Calculated properties

Crystal & Symmetry & System & Functional & Remark & Result & measured \\
\hline
Ag$_3$AsS$_3$ & C2/c, No. 15 & -2% uniaxial strain along [001] & PBE+D3 & - & computed smallest valence-to-conduction band gap at the same k-point 1.767 eV & unstrained Ag3AsS3 (R3c): smallest direct gap 2.17 eV (optical absorption) \\
InGaS2 & I222 & - & vdW-DF & - & ΔE$_f$ -0.73 eV/atom & - \\
PbSnP2 & R3m & - & PBE+D3(BJ) & - & atomic volume 30.5 A^3/atom & - \\
PtNiGeSi & P21/m & +2% uniaxial strain along [100] & PBEsol & - & average DOS within approximately ±0.2 eV of the Fermi level 0.363 states/eV per atom & - \\
CdS & P63/mmc & - & r2SCAN & - & relative total energy (P63mc phase taken as zero) 131.1 meV per atom & - \\
CuCNTe & R3m, No. 160 & - & r2SCAN & - & conduction-band effective mass 0.65 m₀ & - \\
ordered In$_{0.25}$Ga$_{0.25}$Al$_{0.5}$Sb & P-4m2, #115 & - & PBE & - & ΔE$_f$ -0.15 eV/atom & - \\
TiSn$_4$S$_8$Se$_2$ & P3m1, No. 156 & - & optB88-vdW & doubtful: the gap is so narrow that the bands may be inverted & conduction-band effective mass 0.47 m₀ & - \\
CsGeClI2 & P4/mmm & - & rev-vdW-DF2 & - & ΔE$_f$ -1.27 eV/atom & - \\
anhydrite II (CaSO$_4$) & - & +1% biaxial strain in the (100) plane & optB88-vdW & - & harmonic mean of the directional hole effective masses 3.140 m₀; strain energy 1.442 meV per atom; average of the two in-plane principal stresses (tension taken as positive) 1.744 GPa & - \\
NaBBr4 & Cmcm & - & PET-MAD-S 1.6 (machine-learned potential) & - & ΔE$_f$ -1.09 eV/atom & - \\
TiS$_2$ & P6$_3$/mmc, No. 194 & at 4 GPa & r2SCAN & - & density of states at the Fermi level 0.212 states/eV per atom & - \\
GeSiO$_4$ & I$\bar{4}$, No. 82 & +2.25% biaxial strain in the (001) plane, other dimensions held & PET-MAD-S 1.6 (machine-learned potential) & - & strain energy 2.602 meV per atom; average of the two in-plane principal stresses (tension taken as positive) 1.217 GPa & - \\
Ge$_2$Si$_5$C$_5$ & P3m1, No. 156 & at 0.5 GPa & SCAN & - & average DOS within approximately ±0.4 eV of the Fermi level 0.201 states/eV per atom & - \\
Fe$_2$SeTe & P$\bar{3}$m1, No. 164 & - & PBE & - & total magnetic moment per atom 1.10 μB/atom & - \\
TlO4F & F-43m & - & SevenNet-l3i5 (machine-learned potential) & - & atomic volume 18.3 A^3/atom & - \\
Li$_3$FeN$_2$ & Ibam, No. 72 & - & PET-OMat-S (machine-learned potential) & - & lowest zone-center optical phonon frequency (negative if imaginary) 145.2 1/cm & - \\
VCo2NiSi2 & P21/m & - & PBEsol & - & average DOS within approximately ±0.4 eV of the Fermi level 0.872 states/eV per atom & - \\
hexagonal close-packed Al & - & - & PET-OMAD-S (machine-learned potential) & - & VRH shear modulus G 19.54 GPa; E$_{Hill}$ 54.11 GPa; elastic modulus C$_{11}$ 119.7 GPa; elastic modulus C$_{12}$ 61.14 GPa; elastic modulus C$_{13}$ 53.21 GPa; elastic modulus C$_{33}$ 128.2 GPa & Al (Fm-3m): shear modulus 27 GPa (99.5% pure); Al (fcc, Fm-3m): Young's modulus 70 GPa \\
CdZnSSe & P3m1, No. 156 & at 2 GPa & LDA & without LO-TO splitting & highest Γ-point phonon frequency 296 1/cm & - \\
AgCoO$_2$ & R$\bar{3}$m, No. 166 & +4.5% shear strain between [0001] and [11-20] & PBEsol & - & strain energy 1.561 meV per atom; shear component of the stress tensor 1.042 GPa & - \\
HfNbRu$_2$Mo$_4$ & P4/mmm, No. 123 & - & SevenNet-0 (machine-learned potential) & - & ΔE$_f$ -0.13 eV/atom & - \\
NbSnSe$_2$Te$_2$ & P2/m, No. 10 & on the lattice of NbPtSe2Te2 & LDA & doubtful: it relaxed to a cell whose proportions differ from the given one's by over 8% & average DOS within approximately ±0.2 eV of the Fermi level 0.471 states/eV per atom & - \\
SrCaW$_2$S$_6$ & P4/mmm, No. 123 & - & PET-OMAD-S (machine-learned potential) & - & atomic volume 20.7 A^3/atom & - \\
CrP & I4/mmm, No. 139 & - & LDA & - & atomic volume 12.9 A^3/atom & CrP (Pnma): volume 12.47 Å³/atom (diffraction) \\
MgCdZnS$_3$ & P3m1, No. 156 & - & MACE-MPA-0+D3(BJ) (machine-learned potential) & - & lowest zone-center optical phonon frequency (negative if imaginary) 39.43 1/cm & - \\
W2Se3Te & P3m1 & -1% biaxial strain in the (0001) plane & HSE06@PBE & - & computed bandgap 1.16 eV & - \\
SnGeSi & P3m1, No. 156 & - & MS2 & doubtful: it includes the strain energy of another functional's geometry & ΔE$_f$ 0.12 eV/atom & - \\
VNbCN & P3m1, No. 156 & +1.5% biaxial strain in the (0001) plane & r2SCAN & - & unit cell dimension a 2.983 Å; c-axis length 5.235 Å; mass density 6.990 g/cm³; mean nearest-neighbour distance 2.133 Å; minimum distance from C to its nearest neighbors 2.095 Å; maximum distance from C to its first-shell neighbors 2.194 Å & - \\
InGa$_3$Se$_3$S & P3m1, No. 156 & at 3 GPa & LDA & - & conduction-band effective mass 0.09 m₀ & - \\
Ti2AlC MAX phase & P63/mmc & at 12 GPa & PBE & without LO-TO splitting & highest Γ-point phonon frequency 686 1/cm & - \\
Sc2InN3 & Immm & -3.6% uniaxial strain along [100], other dimensions held & HSE06 & - & computed smallest valence-to-conduction band gap at the same k-point 2.799 eV & - \\